{"formula": "NaCl-type CTh", "xc": "rVV10", "elastic constant C44 [GPa]": 78.45, "Poisson's ratio (Hill average)": 0.269, "longitudinal speed of sound in a polycrystal [km/s]": 4.717, "transverse speed of sound in a polycrystal [km/s]": 2.651, "elastic Debye temperature [K]": 325.7, "expt.": "Debye temperature 262 K (calorimetric, heat capacity)"}
{"formula": "Mn4FeNi5", "sg": "P4/mmm", "xc": "PET-OMat-S (machine-learned potential)", "elastic constant C44 [GPa]": 102.9}
{"formula": "rhombohedral SeTe2Y4", "sg": "No. 166", "xc": "PET-MAD-S 1.6 (machine-learned potential)", "elastic constant C44 [GPa]": 42.41}
{"formula": "trigonal CN2SnTi2", "sg": "No. 156", "xc": "MACE-MPA-0 (machine-learned potential)", "elastic constant C44 [GPa]": 47.96}